Q: What does HSE06 hybrid DFT give for orthorhombic SnHfS<sub>3</sub> [Pnma]?
A: The electronic permittivity is 7.50, the refractive index is 2.74, the birefringence is 0.226, the reflectance below the gap is 0.216 and the electronic polarisability is 19.3 Å³ per formula unit.

Q: What does r2SCAN meta-GGA give for CaAs2O6 [P-31m]?
A: The electronic permittivity is 3.35, the ionic permittivity is 6.37, the refractive index is 1.83, the birefringence is 0.171, the reflectance below the gap is 0.086 and the electronic polarisability is 10.8 Å³ per formula unit.
Experiment gives it a refractive index of 1.629 (at 589 nm, least principal value).

Task: estimate the r2SCAN and r2SCAN+rVV10 result for monoclinic Sn<sub>2</sub>OF<sub>2</sub> [C2/m].
Answer: electronic permittivity 4.52, ionic permittivity 12.8, refractive index 2.13, birefringence 0.187, reflectance below the gap 0.130 and electronic polarisability 11.6 Å³ per formula unit

Q: What does r2SCAN and r2SCAN+rVV10 give for orthorhombic GeAsTe [Pnna]?
A: The electronic permittivity is 10.3, the ionic permittivity is 1.90, the refractive index is 3.21, the birefringence is 0.433, the reflectance below the gap is 0.276 and the electronic polarisability is 16.0 Å³ per formula unit.

Q: What does HSE06 hybrid DFT give for rhombohedral MnMgS<sub>2</sub> [R3m]?
A: The electronic permittivity is 4.30, the refractive index is 2.07, the birefringence is 0.025, the reflectance below the gap is 0.122 and the electronic polarisability is 11.1 Å³ per formula unit.

Q: What does HSE06 hybrid DFT give for Cu2CdSiSe2S2 [Fmm2]?
A: The electronic permittivity is 6.64, the refractive index is 2.58, the birefringence is 0.080, the reflectance below the gap is 0.194 and the electronic polarisability is 25.8 Å³ per formula unit.

Q: What does r2SCAN+rVV10 and PBEsol+U give for monoclinic MnAs<sub>4</sub>S<sub>7</sub> [C2/m] (remark: has imaginary modes)?
A: The electronic permittivity is 18.1, the refractive index is 4.26, the birefringence is 2.108, the reflectance below the gap is 0.384, the electronic polarisability is 50.8 Å³ per formula unit and the highest polar longitudinal frequency is 368 cm-1.

Q: What does r2SCAN+U and HSE06 give for monoclinic NbMnLaSrO<sub>6</sub> [Pc]?
A: The electronic permittivity is 4.45, the ionic permittivity is 26.4, the refractive index is 2.11, the birefringence is 0.024, the reflectance below the gap is 0.127 and the electronic polarisability is 16.9 Å³ per formula unit.

Q: What does HSE06 hybrid DFT give for Ba2Zn2(PO4)2(TeO3) [P21/c]?
A: The electronic permittivity is 2.95, the refractive index is 1.72, the birefringence is 0.037, the reflectance below the gap is 0.070 and the electronic polarisability is 25.1 Å³ per formula unit.

Q: What does r2SCAN+rVV10 and PBEsol+U give for monoclinic V<sub>2</sub>Se<sub>9</sub> [C2/c]?
A: The electronic permittivity is 10.0, the ionic permittivity is 3.25, the refractive index is 3.17, the birefringence is 0.797, the reflectance below the gap is 0.271 and the electronic polarisability is 48.5 Å³ per formula unit.

Q: What does HSE06 hybrid DFT give for monoclinic SiSe<sub>2</sub> [P2<sub>1</sub>/c]?
A: The electronic permittivity is 5.13, the refractive index is 2.26, the birefringence is 0.295, the reflectance below the gap is 0.150 and the electronic polarisability is 11.0 Å³ per formula unit.

Task: estimate the HSE06 hybrid DFT result for orthorhombic Ga<sub>2</sub>GeO<sub>4</sub>F<sub>2</sub> [Pnma].
Answer: electronic permittivity 3.02, refractive index 1.74, birefringence 0.025, reflectance below the gap 0.072 and electronic polarisability 9.43 Å³ per formula unit

Q: What does r2SCAN meta-GGA give for orthorhombic Sm<sub>2</sub>GeB<sub>2</sub>O<sub>8</sub> [Pbcn]?
A: The electronic permittivity is 3.56, the ionic permittivity is 8.29, the refractive index is 1.89, the birefringence is 0.053, the reflectance below the gap is 0.094 and the electronic polarisability is 15.6 Å³ per formula unit.

Task: estimate the r2SCAN meta-GGA result for 6H-perovskite CaBa<sub>3</sub>Sb<sub>2</sub>O<sub>9</sub>.
Answer: electronic permittivity 3.61, ionic permittivity 15.6, refractive index 1.90, birefringence 0.033, reflectance below the gap 0.096 and electronic polarisability 25.9 Å³ per formula unit

Q: What does HSE06 hybrid DFT give for monoclinic C<sub>4</sub>H<sub>8</sub>Cl<sub>2</sub>GeO<sub>2</sub> [C2/c]?
A: The electronic permittivity is 2.85, the refractive index is 1.69, the birefringence is 0.041, the reflectance below the gap is 0.066 and the electronic polarisability is 17.0 Å³ per formula unit.

Task: estimate the r2SCAN and PBEsol+U result for monoclinic MnMgCa<sub>2</sub>Se<sub>4</sub> [P2/m].
Answer: electronic permittivity 6.64, ionic permittivity 9.37, refractive index 2.58, birefringence 0.009, reflectance below the gap 0.194 and electronic polarisability 28.8 Å³ per formula unit

Q: What does r2SCAN and r2SCAN+rVV10 give for monoclinic Ga<sub>2</sub>Se<sub>3</sub> [C2/m]?
A: The electronic permittivity is 6.69, the ionic permittivity is 3.97, the refractive index is 2.59, the birefringence is 0.518, the reflectance below the gap is 0.196 and the electronic polarisability is 19.6 Å³ per formula unit.
Experimentally, Ga2Se3 (F-43m) has a refractive index of 2.7 (Wemple-DiDomenico fit to the index from reflectance below the gap). Experimentally, Ga2Se3 (phase not stated) has an electronic permittivity of 8.9.

Task: estimate the r2SCAN meta-GGA result for delafossite GaCuO<sub>2</sub> [R-3m].
Answer: electronic permittivity 5.47, ionic permittivity 4.35, refractive index 2.34, birefringence 0.308, reflectance below the gap 0.161 and electronic polarisability 6.22 Å³ per formula unit

Task: estimate the HSE06 hybrid DFT result for triclinic Gd<sub>3</sub>BO<sub>3</sub>S<sub>3</sub> [P-1].
Answer: electronic permittivity 5.21, refractive index 2.28, birefringence 0.061, reflectance below the gap 0.153 and electronic polarisability 23.6 Å³ per formula unit

Task: estimate the r2SCAN meta-GGA result for orthorhombic BaSb<sub>2</sub>Xe<sub>5</sub>F<sub>22</sub> [Fmmm].
Answer: electronic permittivity 2.25, ionic permittivity 3.49, refractive index 1.50, birefringence 0.115, reflectance below the gap 0.040 and electronic polarisability 40.7 Å³ per formula unit

Q: What does HSE06 hybrid DFT give for orthorhombic Sr<sub>6</sub>CoC<sub>2</sub>N<sub>7</sub> [P2<sub>1</sub>2<sub>1</sub>2]?
A: The electronic permittivity is 4.50, the refractive index is 2.12, the birefringence is 0.189, the reflectance below the gap is 0.129 and the electronic polarisability is 35.7 Å³ per formula unit.

Q: What does r2SCAN+U and HSE06 give for GeVMoO6 [Pc]?
A: The electronic permittivity is 7.47, the ionic permittivity is 17.6, the refractive index is 2.73, the birefringence is 0.159, the reflectance below the gap is 0.216 and the electronic polarisability is 15.0 Å³ per formula unit.

Q: What does HSE06 hybrid DFT give for NdCrO4 [I41/amd]?
A: The electronic permittivity is 3.93, the refractive index is 1.98, the birefringence is 0.185, the reflectance below the gap is 0.109 and the electronic polarisability is 10.1 Å³ per formula unit.

Task: estimate the r2SCAN meta-GGA result for monoclinic WZnCa<sub>2</sub>O<sub>6</sub> [C2/m].
Answer: electronic permittivity 4.49, ionic permittivity 42.1, refractive index 2.12, birefringence 0.014, reflectance below the gap 0.129 and electronic polarisability 15.1 Å³ per formula unit

Task: estimate the HSE06 hybrid DFT result for rhombohedral Nb<sub>4</sub>Ca<sub>3</sub>O<sub>12</sub>F<sub>2</sub> [R-3m].
Answer: electronic permittivity 4.34, refractive index 2.08, birefringence 0.068, reflectance below the gap 0.123 and electronic polarisability 35.6 Å³ per formula unit

Q: What does r2SCAN and r2SCAN+rVV10 give for cubic Hg<sub>3</sub>Te<sub>2</sub>Cl<sub>2</sub> [I2<sub>1</sub>3]?
A: The electronic permittivity is 6.83, the ionic permittivity is 13.8, the refractive index is 2.61, the birefringence is 0.000, the reflectance below the gap is 0.199 and the electronic polarisability is 31.8 Å³ per formula unit.
Measurements on it find a refractive index of 2.68 (at 700 nm, measured dispersion).

Task: estimate the PBEsol+U result for monoclinic Nb<sub>3</sub>Ca<sub>2</sub>O<sub>8</sub> [C2/m].
Answer: electronic permittivity 5.31, ionic permittivity 13.7, refractive index 2.30, birefringence 0.636, reflectance below the gap 0.156 and electronic polarisability 24.3 Å³ per formula unit

Task: estimate the HSE06 hybrid DFT result for orthorhombic CaBi<sub>2</sub>O<sub>7</sub>B<sub>2</sub> [Pnma].
Answer: electronic permittivity 4.10, refractive index 2.03, birefringence 0.144, reflectance below the gap 0.115 and electronic polarisability 18.2 Å³ per formula unit

Q: What does HSE06 hybrid DFT give for monoclinic PdAg<sub>3</sub>F<sub>6</sub> [P2<sub>1</sub>/c]?
A: The electronic permittivity is 3.73, the refractive index is 1.93, the birefringence is 0.100, the reflectance below the gap is 0.101 and the electronic polarisability is 16.4 Å³ per formula unit.

Q: What does r2SCAN and r2SCAN+rVV10 give for tetragonal Cd<sub>4</sub>CsAs<sub>3</sub> [P4/mmm]?
A: The electronic permittivity is 10.8, the ionic permittivity is 11.6, the refractive index is 3.28, the birefringence is 0.533, the reflectance below the gap is 0.284 and the electronic polarisability is 39.9 Å³ per formula unit.

Q: What does r2SCAN and r2SCAN+rVV10 give for monoclinic Al<sub>2</sub>Te<sub>5</sub> [C2/m]?
A: The electronic permittivity is 10.0, the ionic permittivity is 14.1, the refractive index is 3.17, the birefringence is 1.213, the reflectance below the gap is 0.270 and the electronic polarisability is 40.7 Å³ per formula unit.

Task: estimate the r2SCAN+U and HSE06 result for monoclinic MoVZnO<sub>4</sub> [C2/c].
Answer: electronic permittivity 5.24, ionic permittivity 6.48, refractive index 2.29, birefringence 0.261, reflectance below the gap 0.154 and electronic polarisability 11.1 Å³ per formula unit